{"formula": "K2NaNbO4", "sg": "I-4", "xc": "HSE06 hybrid DFT", "calculated smallest valence-to-conduction band gap at the same k-point [eV]": 5.504}
{"formula": "c-hafnium(IV) nitride", "xc": "TASK", "calculated smallest valence-to-conduction band gap at the same k-point [eV]": 1.743, "experimental value": "band gap 1.8 eV (cubic (c-Hf3N4))"}
{"formula": "Th3Se3H3IBr2", "sg": "Cm", "xc": "HSE06+D3(BJ)", "calculated smallest valence-to-conduction band gap at the same k-point [eV]": 3.808}
{"formula": "LaInS2", "sg": "R-3m", "xc": "HSE03", "calculated smallest valence-to-conduction band gap at the same k-point [eV]": 2.547, "hole conductivity effective mass (directional harmonic mean) [m0]": 0.352}
{"formula": "TlBiS2", "sg": "R3m", "case": "on the lattice of TlBiSe2", "xc": "HISS", "calculated smallest valence-to-conduction band gap at the same k-point [eV]": 1.748, "experimental value": "unstrained TlBiS2 (R-3m): band gap 0.4 eV"}
{"formula": "Sr2MgTeO6", "sg": "C2/m", "xc": "HSE06 hybrid DFT", "calculated smallest valence-to-conduction band gap at the same k-point [eV]": 4.672}
{"formula": "Ca3GeO", "sg": "Imma", "case": "+2.25% biaxial strain in the (001) plane, other dimensions held", "xc": "HSE06 hybrid DFT", "calculated smallest valence-to-conduction band gap at the same k-point [eV]": 0.632, "energy difference ΔE with respect to the unstrained lattice [meV per atom]": 9.860, "mean in-plane normal stress in the tension-positive convention [GPa]": 3.164, "experimental value": "unstrained Ca3GeO (Imma): band gap 0.8 eV (powder, diffuse reflectance)"}
{"formula": "Cs3KAu2AsP", "sg": "Pm", "case": "+1% biaxial strain in the (001) plane", "xc": "TASK", "calculated smallest valence-to-conduction band gap at the same k-point [eV]": 1.806}
{"formula": "AgCd2AlTe4", "sg": "I-42m", "case": "+3% biaxial strain in the (001) plane, other dimensions held", "xc": "r²SCAN+D3(BJ)-ATM", "calculated smallest valence-to-conduction band gap at the same k-point [eV]": 1.210}
{"formula": "In2Sb2S3Se3", "sg": "R3m", "case": "on the lattice of Bi2Sb2S3Se3", "xc": "DD-RSH-CAM", "calculated smallest valence-to-conduction band gap at the same k-point [eV]": 1.562}
{"formula": "Ca2PF", "sg": "Pmmn", "case": "+3% biaxial strain in the (001) plane, other dimensions held", "xc": "evGW0@r²SCAN", "calculated smallest valence-to-conduction band gap at the same k-point [eV]": 2.642}
{"formula": "magnesium dititanate", "sg": "Pmmn", "xc": "WC", "calculated smallest valence-to-conduction band gap at the same k-point [eV]": 3.050, "experimental value": "MgTi2O5 (pseudobrookite, Cmcm): band gap 3.4 eV"}